DFT results

ZnS in R3m, (11-20) surface, 5.8 Å film; PBE; valence band maximum below the vacuum level: 6.16 eV; vs experiment: ZnS (phase not stated): ionisation energy 7.5 eV (photothreshold)
YSc2In3N6 in C2/m, (100) surface, 7.0 Å film; PBE; valence band maximum below the vacuum level: 4.26 eV
ordered In0.4Ga0.2Al0.4P(11-20) in R3m, #160, 8.0 Å film; PBEsol; valence band maximum below the vacuum level: 5.48 eV
Ge2BiSbTe5(010) in Cm, #8, 6.2 Å film; HSE06@PBE (remark: doubtful: differences from other cells or methods may come from unequal k-meshes, smearings or other settings); valence band maximum below the vacuum level: 4.85 eV
thortveitite-type Mg2As2O7 in C2/m, (110) surface, 10.2 Å film; PBE+D3(BJ); valence band maximum below the vacuum level: 7.66 eV
InBiSe2Te in R3m, #160, nanosheet, 1 layer; HSE06; valence band maximum below the vacuum level: 5.67 eV
InSe in R3m, sheet, 1 layer; rev-vdW-DF2; valence band maximum below the vacuum level: 6.16 eV
Ga2InAs3(100) in Imm2, #44, 8.1 Å film; rSCAN; valence band maximum below the vacuum level: 5.23 eV
SrMgO2 in Pnma, (001) surface, 17.1 Å film; RPBE; valence band maximum below the vacuum level: 5.40 eV
Nb2O5(010) in Pmmn, #59, 6.4 Å film; PBE; valence band maximum below the vacuum level: 5.90 eV; vs experiment: Nb2O5 (phase not stated): ionisation energy 7.79 eV
Ge5Si(100) in Imm2, #44, 6.1 Å film, hydrogen-capped; LDA; valence band maximum below the vacuum level: 4.30 eV
GeS(11-20) in R3m, #160, 3.8 Å film; PBE; valence band maximum below the vacuum level: 5.00 eV; vs experiment: GeS (orthorhombic (GeS-type, Pnma)): ionisation energy 5.7 eV (photoemission)